{"compound": "hexagonal NbB2", "system": "biaxial ε_∥ = +1.2%, (0001) plane", "expt.": "unstrained NbB2 (P6/mmm): band gap 0 eV (a metal, no gap)", "method": "optB88-vdW", "calculated VBM–CBM gap [eV]": 0.00}
{"compound": "Ba2AlNbO6", "space_group": "P4/mmm", "method": "PBE", "isotropic shear modulus μ (Hill approximation) [GPa]": 100.1, "Hill Young's modulus E_H [GPa]": 246.0, "c11 [GPa]": 286.8, "c12 [GPa]": 100.2, "c13 [GPa]": 99.57}
{"compound": "Sr2AlFeO6", "space_group": "P4/mmm", "method": "PET-OMat-S (machine-learned potential)", "c44 [GPa]": 84.77, "Poisson's ratio (Hill)": 0.234, "longitudinal wave velocity of the polycrystalline aggregate [km s⁻¹]": 6.760, "v_t (polycrystal) [km s⁻¹]": 3.985, "Debye temperature Θ_D from the average sound velocity [K]": 581.7}
{"compound": "Si3GeSn2", "space_group": "Cm", "method": "MACE-MPA-0 (machine-learned potential)", "volume per atom [Å³/atom]": 25.1}
{"compound": "Ba2ZrPbO6", "space_group": "P4/mmm", "method": "AM05", "calculated direct band gap [eV]": 0.706}
{"compound": "LiNd2AgAs4", "space_group": "P-4m2", "method": "PET-OMat-S (machine-learned potential)", "E_form [eV/atom]": -0.91}
{"compound": "CsCNS", "space_group": "Pnma", "system": "applied [010]–[001] shear of +3.6%", "method": "PBEsol+D3(BJ)", "average electron effective mass [m0]": 0.88}
{"compound": "NiSi", "space_group": "P4/mmm", "expt.": "NiSi (Pnma): formation enthalpy -20.6 kcal/mol, or -0.447 eV/atom (298 K)", "method": "SCAN", "remark": "doubtful: it includes the strain energy of another functional's geometry", "E_form [eV/atom]": -0.29}
{"compound": "CaCu5", "space_group": "P6/mmm", "system": "-0.5% biaxial strain in the (11-20) plane", "method": "PBEsol", "volume per atom [Å³/atom]": 14.4}
{"compound": "KYS2", "space_group": "R-3m", "expt.": "volume 25.54 Å³/atom (293 K, diffraction)", "method": "RPBE", "volume per atom [Å³/atom]": 27.3}
{"compound": "In3AlSb4", "space_group": "P3m1", "method": "RPBE", "E_form [eV/atom]": -0.15}
{"compound": "AlBP2", "space_group": "Pm", "system": "-1% axial strain in the [001] direction", "method": "mBJ", "reciprocal of the direction-averaged inverse hole effective mass [m0]": 0.424}